Computed values

[PET-OMat-S (machine-learned potential)] W2Al [P42/mnm], +1% biaxial strain in the (110) plane: strain energy = 4.328 meV/atom, average in-plane stress (σxx + σyy)/2 (tensile > 0) = 4.459 GPa
[SevenNet-0 (machine-learned potential)] Zr4TaC5 [#139], +0.8% [100] uniaxial strain: strain energy = 0.838 meV/atom, applied uniaxial stress (σ > 0 for tension) = 2.646 GPa
[PET-OMat-S+D3(BJ) (machine-learned potential)] ordered In0.5Al0.5P [#115], +2.4% [001] uniaxial strain: V/N = 22.9 Å3/atom
[PET-OMat-S+D3(BJ) (machine-learned potential)] MgSiN2 [#156]: G_VRH = 87.22 GPa, VRH-averaged elastic modulus E = 220.7 GPa, elastic tensor component C11 = 293.4 GPa, elastic tensor component C12 = 104.5 GPa, elastic tensor component C13 = 69.42 GPa, elastic tensor component C33 = 337.8 GPa [measured: MgSiN2 (Pna21): shear modulus = 113 GPa (powder), Young's modulus = 281 GPa (ceramic)]
[PBE] Ga2AlSb3 [#156]: E_form = -0.17 eV per atom
[PBE+U] MnNi5O8 [#216]: maximum site-projected spin moment = 3.850 μ_B
[rev-vdW-DF2] Cu2SeBr2 [#47]: calculated bandgap energy = 0.00 eV
[PBEsol] ordered Sn0.5Si0.5C [#156], P3m1 chemical order, 25% hetero-pairs (remark: doubtful: it includes the strain energy of another functional's geometry): E_form = 0.55 eV per atom
[r2SCAN] α-quartz SiO2 [P3221], +1% biaxial strain in the (0001) plane (remark: doubtful): harmonic mean of the directional hole effective masses = 3.257 m₀
[PET-OMAD-S (machine-learned potential)] ordered Na0.5Li0.5ScS2 [#123]: E_form = -1.66 eV per atom
[PBE] BaSrMgReO6 [#216], +1.5% [001] uniaxial strain: V/N = 13.3 Å3/atom
[PBEsol] ordered Rb2K0.5Na0.5AuO [#123], -4.5% isotropic strain within the (001) plane: (001) out-of-plane strain = 2.020 %
[PBEsol] YFe3GaBi [#187], -1.5% [1-100] uniaxial strain: DOS near EF (about ±0.4 eV) = 0.655 states/eV per atom, maximum site-projected spin moment = 2.061 μ_B, strain energy = 2.034 meV/atom, applied uniaxial stress (σ > 0 for tension) = -2.438 GPa
[PW91] Ca2TiSnO6 [#123] (remark: doubtful: it includes the strain energy of another functional's geometry): E_form = -2.66 eV per atom
[PBEsol] GaAsP2Se6 [#4], +2% isotropic strain within the (100) plane: longest Se bond length in the first coordination shell = 2.520 Å, (100) out-of-plane strain = -0.702 %
[HSE06@PBE] chalcopyrite InGaP2 [I-42d], -3% biaxial strain in the (001) plane: calculated Eg^dir = 2.062 eV [measured: unstrained InGaP2 (alloy, F-43m): band gap = 1.9 eV (295 K)]